Within r²SCAN+U, BaNi(PO4)2 (space group P-3) (remark: without LO-TO splitting) is found to have a highest Γ-point phonon frequency of 1091 cm-1.
Measurements on InMnO3 (hexagonal ferroelectric P6_3cm, P63cm) find a highest zone-centre phonon of 680 cm⁻¹ (10 K, polarised Raman spectroscopy). InMnO₃ (space group P6₃/mmc, no. 194) was studied in r²SCAN+U (remark: without LO-TO splitting), where its highest Γ-point phonon frequency equals 721 cm-1.
Within r²SCAN+rVV10, CrMnRb₂S₄ (space group Fddd, no. 70) (remark: without LO-TO splitting) is found to have a highest Γ-point phonon frequency of 448 cm-1.
Experiment gives CdS (F-43m) a highest zone-centre phonon of 246 cm⁻¹ (film, 4.1 nm, 100 K, in situ resonant Raman). CdS (space group P63mc) was studied in r²SCAN+rVV10 (remark: without LO-TO splitting), where its highest Γ-point phonon frequency equals 301 cm-1.